DFT results

inverse spinel zinc orthostannate (space group Imma); r²SCAN; optical dielectric constant calculated with r2SCAN: 4.06 [expt.: Zn2SnO4 (Fd-3m): electronic permittivity = 4.13 (film, optical reflectance)]
Ba6Sc2Al4O15 (space group Cc); r²SCAN; optical dielectric constant calculated with r2SCAN: 3.73
wittichenite-type Cu₃SbS₃; r²SCAN; optical dielectric constant calculated with r2SCAN: 9.70
Bi₃InTe₆ (space group R3m); r²SCAN; optical dielectric constant calculated with r2SCAN: 22.04
Zn₃Ta₂O₈ (space group C2/c); r²SCAN; optical dielectric constant calculated with r2SCAN: 4.17
ordered In₁.₅Ga₀.₅O₃ (space group Ia-3); r²SCAN; optical dielectric constant calculated with r2SCAN: 4.29
ordered Hg₀.₇₅Zn₀.₂₅S (space group I-42m); r²SCAN; optical dielectric constant calculated with r2SCAN: 8.76
lithium trivanadate (space group P2₁/m); r²SCAN; optical dielectric constant calculated with r2SCAN: 4.46